First-principles data

formula & symmetry & system & functional & remark & volume [Å³ per atom] & measured \\
\hline
LiZn & R-3m & - & PET-MAD-S 1.6 (machine-learned potential) & - & 14.4 & LiZn (Fd-3m): volume 15.14 Å³/atom (diffraction) \\
MoAl$_{5}$ & P6$_{3}$22 & - & PET-OMat-S (machine-learned potential) & - & 15.4 & volume 15.43 Å³/atom (diffraction) \\
Mo$_{2}$CrC$_{2}$ & P4/mbm & - & DFT (PBE) & - & 10.2 & - \\
CuBa₂TeO₆ & I4/mmm, #139 & - & DFT (PBEsol) & - & 13.3 & CuBa2TeO6 (I4/m): volume 13.50 Å³/atom (diffraction) \\
Ba3Au2 & R-3 & -1% biaxial strain in the (0001) plane & CHGNet 0.3.0 (machine-learned potential) & - & 39.0 & - \\
Ta$_{2}$MoVC$_{4}$ & R-3m & +1.5% isotropic strain within the (0001) plane & PET-OMAD-S (machine-learned potential) & - & 10.4 & - \\
TaNi$_{3}$Cu$_{3}$Ga & Pmmm & pressurized to 8 GPa & AM05 & - & 11.6 & - \\
Ta$_{2}$VN$_{3}$ & P-6 & - & DFT (PBEsol) & - & 10.5 & - \\
Mg$_{2}$Cd$_{2}$SiGeO$_{8}$ & Imm2 & - & MACE-MPA-0 (machine-learned potential) & - & 11.4 & - \\
AuCu3-type ScIn$_{3}$ & Pm-3m & - & DFT (PBEsol) & - & 22.0 & volume 22.18 Å³/atom (diffraction) \\
rhombohedral graphite (carbon) & - & initial structure: R-3m, variant 1 & r2SCAN+rVV10 & - & 8.7 & volume 8.74 Å³/atom (diffraction) \\
YFe$_{4}$Si & P6/mmm & - & DFT (PBE) & - & 14.4 & - \\
fcc cobalt & - & - & WC & - & 10.5 & volume 11.17 Å³/atom (diffraction) \\
HfS2 & Fm-3m & - & DFT (LDA) & - & 19.0 & - \\
Cd$_{2}$SeTe & R3m & -1.2% isotropic strain within the (0001) plane & PET-OMat-S+D3(BJ) (machine-learned potential) & - & 31.2 & - \\
TiWRh$_{2}$ & P4/mmm & -0.8% isotropic strain within the (001) plane & DFT (PBE) & - & 14.8 & - \\
Sc$_{2}$Nb$_{2}$AuCu & Cm & - & DFT (PBEsol) & - & 17.7 & - \\
Mg2TiSiO6 & R3 & at 9 GPa & DFT (PBE) & - & 9.3 & - \\
LiSbS$_{2}$ & C2/c & - & MACE-MPA-0 (machine-learned potential) & - & 21.5 & - \\
Si$_{7}$C$_{4}$Ge$_{3}$ & R3m & pressurized to 1 GPa & DFT (LDA) & - & 13.5 & - \\
Sr$_{2}$NbTiO$_{6}$ & P4/mmm & +3% isotropic strain within the (001) plane & PET-OMAD-S (machine-learned potential) & - & 13.0 & - \\
ScBN$_{2}$ & P3m1 & - & DFT (PBEsol) & - & 10.0 & - \\
GaAlAs$_{2}$ & P1 & P1-ordered & DFT (PBEsol) & doubtful: it relaxed to a cell whose proportions differ from the given one's by over 8% & 22.8 & - \\
InGa4AlSb6 & Cm & -3% biaxial strain in the (001) plane & DFT (LDA) & - & 27.8 & - \\